Calculated properties

When rhombohedral MoS₂ is calculated with HSE06+D3, the theoretical minimum vertical band gap is 2.287 eV and the orientationally averaged effective hole mass (harmonic average) is 0.716 m₀. As measured, MoS2 (2H, P63/mmc) has a hole mass of 0.8 m_e (in the basal plane, 20 K, ARPES).